DFT results

[r2SCAN+rVV10] Rh9As8 in Fm-3m, (111) surface: surface energy = 0.92 J/m²
[DFT-r2SCAN] tetragonal Mg4Rh5Hg2 in No. 139: formation energy = -0.30 eV per atom
[the study of a defect (r2SCAN, along one configuration coordinate)] Cu2ZnSiTeSe3 in Cm, Pd on Cu's site: width of the defect's emission band at half its height, at 300 K = 0.32 eV, defect's Huang-Rhys factor = 44.8
[B3LYP] orthorhombic In2VO4(AsO4) in No. 38: computed least direct gap = 4.32 eV, density = 4.82 g/cm³, energy above competing phases = 3 meV/atom
[DFT-r2SCAN] Mg2In12Sn10PTe23 in Imm2, (103) surface: surface energy = 0.23 J/m²
[r2SCAN+U] triclinic Ca2Ni5O12 in No. 2: magnetic moment = 0.00 μB per atom
[DFT-HSE06] Be6BPO4N4 in P-42m: computed band gap = 5.41 eV
[DFT-r2SCAN] monoclinic Cr8MnNi3 in No. 12: volume = 12.4 Å³ per atom
[DFT-r2SCAN] tetragonal BaThW4Si4C2 in No. 123: magnetic moment = 0.00 μB per atom
[DFT-HSE06] Si2(CN2)3 in R-3c: computed band gap = 4.65 eV
[DFT-r2SCAN] rhombohedral gadolinia in No. 166: bulk modulus = 132 GPa; vs experiment: Gd2O3 (cubic C-type, Ia-3): bulk modulus 118 GPa (Birch-Murnaghan fit with free pressure derivative 13.9, uncertainty 21 GPa, high-pressure XRD)
[G0W0@r2SCAN] NaCl-type strontium telluride: computed band gap by G0W0 = 3.29 eV; vs experiment: smallest direct gap 3.6 eV (optical spectroscopy)
[DFT-r2SCAN] LaNbO3 in Pnma, no spin: formation energy = -3.04 eV per atom
[DFT-r2SCAN] KYZrO4 in P-421m: shear modulus = 45 GPa, Young's modulus = 116 GPa
[r2SCAN+U] rhombohedral Na2CoTeO6 in No. 146: shear modulus = 47 GPa, Young's modulus = 120 GPa
[DFT-HSE06] triclinic MnAl31O47F in No. 1: computed band gap = 4.82 eV
[RPBE] Y6AuTe5 in P-3m1, (01-14) surface: adsorption energy of H by RPBE = -0.26 eV
[r2SCAN+rVV10] half-Heusler HfCoSb in No. 216: volume = 18.1 Å³ per atom
[DFT-r2SCAN] triclinic TiV47Ga15BC16 in No. 1: volume = 11.9 Å³ per atom
[DFT-r2SCAN] Na2SiO3 in Cmc21, (100) surface: surface energy = 0.48 J/m²
[DFT-r2SCAN] KEr2CuS4 in Cmcm, (130) surface: surface energy = 0.51 J/m²
[r2SCAN+rVV10] rhombohedral Y5GaTe4 in No. 166: formation energy = -1.39 eV per atom
[r2SCAN+rVV10, against HSE06's band edges] cubic MgHg3S4 in No. 215, H_i center: formation energy of interstitial H⁺ at the valence-band top = -0.05 eV
[DFT-r2SCAN] Fe5AlSi4 in P4/mmm: magnetic moment = 0.00 μB per atom
[HSE06+D3] Bi3AsS6 in P21/m: magnetic moment = 0.00 μB per atom
[r2SCAN+U] triclinic Ba6Mn5V2O3(PO4)(P2O7)5 in No. 1: computed band gap with spin-orbit coupling = 1.05 eV
[DFT-r2SCAN] tetragonal CuInHfS4 in No. 91: electronic permittivity by r2SCAN = 9.23
[DFT-HSE06] cubic VIrSi in No. 216: computed least direct gap = 1.99 eV, computed band gap with spin-orbit coupling = 1.08 eV
[DFT-r2SCAN] hexagonal indium(I) sulfide in No. 194: magnetic moment = 0.00 μB per atom
[DFT-r2SCAN] hexagonal Ni3Pt in No. 194: computed band gap = 0.00 eV
[DFT-r2SCAN] (001)-oriented triclinic Y5TaWO12 surface in No. 2 (remark: may be polar): surface energy = 1.42 J/m²
[DFT-r2SCAN] orthorhombic Na2CdSiSe4 in No. 31: formation energy = -0.91 eV per atom